With PBEsol+D3, we obtain for a two-dimensional (2D) nanosheet of monoclinic ordered In₀.₇₅Ga₀.₂₅Se (Cm) (1L) (remark: doubtful) an electron affinity of 4.5 eV.

Calculations on orthorhombic ordered ZnS₀.₆Se₀.₂Te₀.₂ (Imm2) with DFT-LDA yield an average electron effective mass of 0.12 mₑ.

Calculations on rutile MoO₂ with DFT-LDA yield a density of states N(E) averaged over approximately E_F ± 0.4 eV of 0.764 states/eV per atom, an electron spin polarization in an energy window around E_F of 22.52 % and a largest atomic spin magnetic moment of 1.282 Bohr magnetons.

Calculations on a Mo atom occupying a Nb lattice site in monoclinic BiNbO₄ (P2/c) (on 1 of 4 sublattice sites) with DFT (PBEsol) (remark: doubtful) yield a total spin magnetic moment of the cell of 0.000 Bohr magnetons and a largest atomic spin magnetic moment of 0.000 Bohr magnetons.

Calculations on orthorhombic ordered In₀.₅Sc₀.₅N(010) surface (Pna2₁) (slab thickness = 7.0 Å) with RPBE (remark: doubtful: it includes the strain energy of another functional's geometry) yield an E_surf of 1.3 J m-2.

Calculations on orthorhombic Y₃Sc₅N₈ (Pmm2) with DFT (PBEsol) yield an a of 3.260 angstrom, a length of lattice vector b of 9.269 angstrom and a c of 6.540 angstrom.

Calculations on InF3 (R-3m) with PET-MAD-S 1.6 (machine-learned potential) yield a bulk modulus B of 100 GPa.

Calculations on trigonal Fe₃Co₃NiPd₂(10-10) surface (P31m) (slab thickness = 15.4 Å) with DFT (PBEsol) (remark: doubtful) yield a density of states N(E) averaged over approximately E_F ± 0.2 eV of 1.133 states/eV per atom and a largest atomic spin magnetic moment of 2.903 Bohr magnetons.

With DFT (PBE), we obtain for MnP-type NiSi(100) surface (slab thickness = 7.7 Å) a work function of 4.8 eV. Experimentally, NiSi (Pnma) has a work function of 4.82 eV.

Calculations on the (001) surface of TiAu2 (I4/mmm) (8.5 Å film) with DFT (PBE) (remark: doubtful) yield an E_surf of 1.7 J m-2.

With DFT-LDA, we obtain for a sheet of TiS2 (P-3m1) (2 layers) a work function of 5.9 eV.

With SevenNet-0 (machine-learned potential), we obtain for tetragonal BaNi₂P₂ (I4/mmm) a cell volume per atom of 18 Å³/atom.

With r2SCAN meta-GGA, we obtain for B2 ZrRu (Pm-3m) a cell volume per atom of 17 Å³/atom. In experiments on it, the volume is 17.21 Å³/atom (diffraction).

With HSE06 hybrid DFT, we obtain for monoclinic Sn₂Sb₂SeTe₄(010) surface (Cm) (slab thickness = 12.2 Å) a computed band gap of 0.5 eV.

Calculations on trigonal TaNbC (P3m1) with PET-OMAD-S (machine-learned potential) yield a bulk modulus B of 210 GPa.

Calculations on orthorhombic Si₃GeSn₂(100) surface (Imm2) (H-passivated thin film, t = 6.2 Å) with HSE06 hybrid DFT yield a computed band gap of 1.6 eV.